Computed values

1. La5PdSe4 (I4/mmm): r2SCAN+rVV10 bare intraband plasma frequency ħω_p 3.09 eV, minimum principal-axis bare plasma energy ħω_p,min 1.67 eV, lowest volume plasmon energy E_p 11.52 eV, opaque-surface solar absorptance α_sol 51 %, T_vis of a 10 nm film 61 %, width of the hyperbolic frequency range 0.00 eV
2. Pt6Zn8Ga (#148): r²SCAN bare intraband plasma frequency ħω_p 5.96 eV, minimum principal-axis bare plasma energy ħω_p,min 5.63 eV, lowest volume plasmon energy E_p 13.20 eV, plasmonic figure of merit −ε′/ε″ at 633 nm 0.89, opaque-surface solar absorptance α_sol 28 %, T_vis of a 10 nm film 34 %
3. MgZr2Pd2 (#127): r²SCAN bare intraband plasma frequency ħω_p 3.24 eV, minimum principal-axis bare plasma energy ħω_p,min 2.81 eV, lowest volume plasmon energy E_p 13.02 eV, opaque-surface solar absorptance α_sol 41 %, T_vis of a 10 nm film 22 %, width of the hyperbolic frequency range 0.00 eV
4. Na2In3Ge (#8): r²SCAN bare intraband plasma frequency ħω_p 3.72 eV, minimum principal-axis bare plasma energy ħω_p,min 3.15 eV, lowest volume plasmon energy E_p 11.36 eV, opaque-surface solar absorptance α_sol 47 %, T_vis of a 10 nm film 17 %, width of the hyperbolic frequency range 0.00 eV
5. Sc8CS3 (#166): r²SCAN bare intraband plasma frequency ħω_p 2.02 eV, minimum principal-axis bare plasma energy ħω_p,min 1.69 eV, lowest volume plasmon energy E_p 14.37 eV, plasmonic figure of merit −ε′/ε″ at 633 nm 0.06, opaque-surface solar absorptance α_sol 50 %, T_vis of a 10 nm film 41 %
6. tau-Hf2Ni21B6: r²SCAN bare intraband plasma frequency ħω_p 3.09 eV, lowest volume plasmon energy E_p 9.70 eV, plasmonic figure of merit −ε′/ε″ at 633 nm 0.04, opaque-surface solar absorptance α_sol 41 %, T_vis of a 10 nm film 24 %, mean interband ε″ (800–2500 nm) 47
7. perovskite-type YRh3B (#221): r²SCAN bare intraband plasma frequency ħω_p 3.60 eV, lowest volume plasmon energy E_p 13.83 eV, opaque-surface solar absorptance α_sol 47 %, T_vis of a 10 nm film 15 %, mean interband ε″ (800–2500 nm) 15
8. MgPd4Ag (#65): r²SCAN bare intraband plasma frequency ħω_p 5.55 eV, minimum principal-axis bare plasma energy ħω_p,min 5.21 eV, plasmonic figure of merit −ε′/ε″ at 633 nm 0.46, opaque-surface solar absorptance α_sol 34 %, T_vis of a 10 nm film 29 %, width of the hyperbolic frequency range 0.00 eV
9. Zr4Rh7Ge6 (#229): r²SCAN bare intraband plasma frequency ħω_p 2.05 eV, lowest volume plasmon energy E_p 18.45 eV, opaque-surface solar absorptance α_sol 46 %, T_vis of a 10 nm film 16 %, mean interband ε″ (800–2500 nm) 21
10. MgRhAl5 (#123): r²SCAN bare intraband plasma frequency ħω_p 5.28 eV, lowest volume plasmon energy E_p 16.13 eV, plasmonic figure of merit −ε′/ε″ at 633 nm 0.37, opaque-surface solar absorptance α_sol 32 %, T_vis of a 10 nm film 14 %, width of the hyperbolic frequency range 0.00 eV
11. La3Mn2N6 (#139): r²SCAN bare intraband plasma frequency ħω_p 2.67 eV, minimum principal-axis bare plasma energy ħω_p,min 0.26 eV, lowest volume plasmon energy E_p 12.28 eV, opaque-surface solar absorptance α_sol 64 %, T_vis of a 10 nm film 47 %, width of the hyperbolic frequency range 0.58 eV
12. La6AuIn (#139): r²SCAN bare intraband plasma frequency ħω_p 2.95 eV, minimum principal-axis bare plasma energy ħω_p,min 2.69 eV, lowest volume plasmon energy E_p 10.26 eV, plasmonic figure of merit −ε′/ε″ at 633 nm 0.53, opaque-surface solar absorptance α_sol 31 %, T_vis of a 10 nm film 20 %
13. SrNiGe2Si (#107): r²SCAN bare intraband plasma frequency ħω_p 5.03 eV, minimum principal-axis bare plasma energy ħω_p,min 4.29 eV, lowest volume plasmon energy E_p 15.01 eV, opaque-surface solar absorptance α_sol 41 %, T_vis of a 10 nm film 25 %, width of the hyperbolic frequency range 0.00 eV
14. V2PdPt (#65): r²SCAN bare intraband plasma frequency ħω_p 4.34 eV, minimum principal-axis bare plasma energy ħω_p,min 3.70 eV, lowest volume plasmon energy E_p 11.32 eV, opaque-surface solar absorptance α_sol 39 %, T_vis of a 10 nm film 13 %, width of the hyperbolic frequency range 0.00 eV
15. Zr2TaPt (#123): r²SCAN bare intraband plasma frequency ħω_p 5.47 eV, minimum principal-axis bare plasma energy ħω_p,min 4.34 eV, lowest volume plasmon energy E_p 17.98 eV, plasmonic figure of merit −ε′/ε″ at 633 nm 0.38, opaque-surface solar absorptance α_sol 35 %, T_vis of a 10 nm film 20 %
16. Zn2InGa6 (#123): r²SCAN bare intraband plasma frequency ħω_p 9.59 eV, minimum principal-axis bare plasma energy ħω_p,min 8.48 eV, lowest volume plasmon energy E_p 13.05 eV, plasmonic figure of merit −ε′/ε″ at 633 nm 2.2, opaque-surface solar absorptance α_sol 10 %, T_vis of a 10 nm film 9 %
17. ScNb5Ru6 (#10): r²SCAN bare intraband plasma frequency ħω_p 4.54 eV, minimum principal-axis bare plasma energy ħω_p,min 3.86 eV, lowest volume plasmon energy E_p 10.78 eV, opaque-surface solar absorptance α_sol 39 %, T_vis of a 10 nm film 13 %, width of the hyperbolic frequency range 0.00 eV
18. Zr5Ru4Ag (#123): r²SCAN bare intraband plasma frequency ħω_p 3.86 eV, minimum principal-axis bare plasma energy ħω_p,min 2.41 eV, lowest volume plasmon energy E_p 12.20 eV, opaque-surface solar absorptance α_sol 43 %, T_vis of a 10 nm film 24 %, width of the hyperbolic frequency range 0.00 eV
19. ZrPdZnIn (#216): r²SCAN bare intraband plasma frequency ħω_p 4.96 eV, lowest volume plasmon energy E_p 13.21 eV, interband absorption edge 0.55 eV, opaque-surface solar absorptance α_sol 48 %, T_vis of a 10 nm film 30 %, mean interband ε″ (800–2500 nm) 13
20. Zr3IrPt2Al3 (#189): r²SCAN bare intraband plasma frequency ħω_p 3.11 eV, minimum principal-axis bare plasma energy ħω_p,min 2.43 eV, lowest volume plasmon energy E_p 16.97 eV, opaque-surface solar absorptance α_sol 44 %, T_vis of a 10 nm film 25 %, width of the hyperbolic frequency range 0.00 eV
21. ScBe5 (#191): r²SCAN bare intraband plasma frequency ħω_p 5.43 eV, minimum principal-axis bare plasma energy ħω_p,min 5.36 eV, lowest volume plasmon energy E_p 17.27 eV, opaque-surface solar absorptance α_sol 44 %, T_vis of a 10 nm film 33 %, width of the hyperbolic frequency range 0.00 eV
22. La2Pt6P3 (I41/amd): r²SCAN bare intraband plasma frequency ħω_p 3.17 eV, minimum principal-axis bare plasma energy ħω_p,min 1.06 eV, lowest volume plasmon energy E_p 13.66 eV, opaque-surface solar absorptance α_sol 49 %, T_vis of a 10 nm film 32 %, width of the hyperbolic frequency range 0.00 eV
23. Hf3Rh2PdGaAl2 (#38): r²SCAN bare intraband plasma frequency ħω_p 3.24 eV, minimum principal-axis bare plasma energy ħω_p,min 1.74 eV, lowest volume plasmon energy E_p 17.15 eV, opaque-surface solar absorptance α_sol 45 %, T_vis of a 10 nm film 19 %, width of the hyperbolic frequency range 0.30 eV
24. iridium ditelluride (#12): r²SCAN bare intraband plasma frequency ħω_p 2.10 eV, minimum principal-axis bare plasma energy ħω_p,min 1.27 eV, lowest volume plasmon energy E_p 20.26 eV, opaque-surface solar absorptance α_sol 53 %, T_vis of a 10 nm film 21 %, width of the hyperbolic frequency range 0.07 eV; vs expt.: IrTe2 (P-3m1): plasma energy = 4.84 eV (roughly, in the basal plane, at 300 K, by optical reflectance, on a single crystal)